Calculated properties

r2SCAN meta-GGA run on Nb4InSnC2 (space group P-6m2, hexagonal) finished: imaginary part of the interband dielectric function at 3 eV = 17, imaginary part of the interband dielectric function at 5 eV = 14
r2SCAN meta-GGA run on CaAgAu (space group C2/m, monoclinic) finished: lightness in the CIE L*a*b* color space = 84, CIELAB a* = -5, b* = 1, CIELAB chroma = 5
r²SCAN + spin-orbit coupling run on Zn2GeSe4 (space group I-4, tetragonal) finished: valence-band split-off energy = 0.37 eV, hole-band spin splitting = 0.00 meV, valence-band spin-splitting coefficient α = 0.06 eV Å, spin splitting of the conduction band = 0.00 meV, spin-splitting coefficient α_CB = 0.08 eV Å
r²SCAN+U run on MnSc2UO8 (space group Cmmm, orthorhombic) finished: electron effective mass m* = 2.20 mₑ
r2SCAN meta-GGA run on Ta3IrAl2C (space group Fd-3m, cubic) finished: ΔH_f = -0.82 eV/atom
r²SCAN+rVV10 run on Ta2PtS6 (space group C2/m) finished: B_0 = 50 GPa
r2SCAN meta-GGA run on Ba2Au2Sn (space group C2/c, monoclinic) finished: atomic volume = 30.3 Å^3/atom
r²SCAN+rVV10 run on K2PrBiS4 (space group P2/m, monoclinic) finished: ΔH_f = -1.54 eV/atom
r2SCAN meta-GGA run on EuRhIr (space group Imma, orthorhombic) finished: magnetic moment at the Eu site = 6.69 μ_B, magnetic moment at the Rh site = -0.31 μ_B, magnetic moment at the Ir site = -0.43 μ_B
r2SCAN meta-GGA run on TiTaNbMo (space group Imm2) finished: lightness in the CIE L*a*b* color space = 78, CIELAB a* = 2, b* = 2, CIELAB chroma = 3
r2SCAN meta-GGA run on Mg2NiPdGa4 (space group Amm2) finished: mean net atomic charge of Mg from Bader analysis = 1.60 e, mean net atomic charge of Ni from Bader analysis = -1.08 e, mean net atomic charge of Pd from Bader analysis = -1.49 e, mean net atomic charge of Ga from Bader analysis = -0.16 e
r2SCAN meta-GGA run on anti-ThCr2Si2-type Er2BiO2 (space group I4/mmm, tetragonal) finished: 2p orbital population per O atom (occupied states) = 4.9, O 2p-band center vs. E_F (occupied states) = -5.06 eV
r2SCAN meta-GGA run on CaGaAs (space group Pnma) finished: elastic shear modulus = 28.9 GPa, E-modulus = 73.1 GPa, lateral contraction ratio ν = 0.26, density ρ = 4.38 g/cc, modulus of hydrostatic compression = 50.8 GPa, A_U = 0.26
r2SCAN meta-GGA run on La2PtCu3 (space group Fmmm, orthorhombic) finished: plasma energy = 4.24 eV, r.m.s. Fermi speed = 4.28 ×10⁵ m/s, product of electrical resistivity ρ and carrier mean free path λ = 12.9 ×10⁻¹⁶ Ω m², lowest plasma frequency ω_p = 3.69 eV, highest plasma frequency ω_p in any direction = 4.54 eV, resistivity × MFP along the best axis = 11.4 ×10⁻¹⁶ Ω m²
r²SCAN+rVV10 run on C9H13N4NdO9 (space group P-1, triclinic) finished: B_0 = 34 GPa
r2SCAN meta-GGA run on Fe14RuIr (space group Cmmm, orthorhombic) finished: ΔH_f = -0.04 eV/atom
r2SCAN meta-GGA run on Zr2N (space group R-3m, rhombohedral) finished: imaginary part of the interband dielectric function at 3 eV = 13, imaginary part of the interband dielectric function at 5 eV = 5.2
r2SCAN meta-GGA run on TaNiRhZn (space group I-4m2) (remark: metallic, and in good metals electrons carry most of the heat) finished: bulk/shear modulus ratio = 3.18, longitudinal acoustic velocity = 5.05 km/s, sound velocity v_T (shear mode) = 2.38 km/s, mean acoustic wave velocity = 2.68 km/s, Debye temperature T_D = 333 K, minimum lattice thermal conductivity = 0.95 W/m·K
r²SCAN+rVV10 run on SrAg2SiSe4 (space group I222, orthorhombic) finished: electric field gradient (EFG) V_zz at silicon nuclei = 0.74 ×10²¹ V/m², asymmetry parameter of the electric field gradient at Si = 0.08, electric field gradient (EFG) V_zz at selenium nuclei = 23.0 ×10²¹ V/m², asymmetry parameter of the electric field gradient at Se = 0.68
r2SCAN meta-GGA run on Zr2Ga (space group I4/mcm, tetragonal) finished: atomic volume = 20.3 Å^3/atom [experiment: volume = 20.39 Å³/atom (diffraction)]
r2SCAN meta-GGA run on Zr5InBi3 (space group P63/mcm) finished: plasma energy = 2.14 eV, r.m.s. Fermi speed = 3.20 ×10⁵ m/s, product of electrical resistivity ρ and carrier mean free path λ = 36.9 ×10⁻¹⁶ Ω m², lowest plasma frequency ω_p = 2.09 eV, highest plasma frequency ω_p in any direction = 2.22 eV, resistivity × MFP along the best axis = 35.3 ×10⁻¹⁶ Ω m²
r2SCAN meta-GGA run on Sc3P (space group Cmcm) finished: net spin moment = 0.00 Bohr magnetons per atom
r2SCAN meta-GGA run on NaLiHgO2 (space group P3m1, trigonal) finished: ab-plane effective electron mass = 0.22 mₑ, electron effective mass along c = 0.21 mₑ
r²SCAN+U run on FeAlCrO4 (space group C2/c, monoclinic) finished: atomic volume = 10.1 Å^3/atom